Computed values

formula & space group & case & theory & remark & result & lab value \\
\hline
tetragonal O3 Pb1 Ti1 & P4mm & at 8 GPa & r²SCAN & - & hole effective mass m$_{h}$* harmonically averaged over directions 0.452 m0 & - \\
Mg3S2 & R32 & - & SevenNet-l3i5 (machine-learned potential) & - & volume 22 Å3/atom & - \\
tetragonal Cu2 Pt1 Rh1 & I-4m2 & - & MACE-MPA-0 (machine-learned potential) & without LO-TO splitting & ω$_{max}$(Γ) 203 1/cm & - \\
rhombohedral ordered Mg$_{0.5}$Zn$_{0.5}$O & R3m & uniaxial [11-20] strain of +0.75% & rigid-ion Morse (force field) & - & volume 12 Å3/atom & - \\
α-LiMgP & - & - & GGA-PBEsol & - & volume 18 Å3/atom & - \\
rock-salt TiC & Fm-3m & -1% uniaxial strain along [111] & GFN1-xTB (tight binding) & - & strain-induced change in total energy 1.066 meV atom⁻¹; tension-positive uniaxial stress -3.535 GPa & - \\
α-Ca & - & - & GGA-PBEsol & - & volume 41 Å3/atom & volume = 43.93 Å³/atom (298 K, diffraction) \\
BeCdSSe & P3m1 & -1.2% biaxial strain in the (0001) plane & GGA-PBEsol & - & a-axis lattice constant 3.752 Å; lattice parameter c 6.622 Å; ρ 4.780 g/cm3; mean NN distance 2.277 Å; shortest Be nearest-neighbour distance 2.193 Å; longest Be bond length in the first coordination shell 2.246 Å & - \\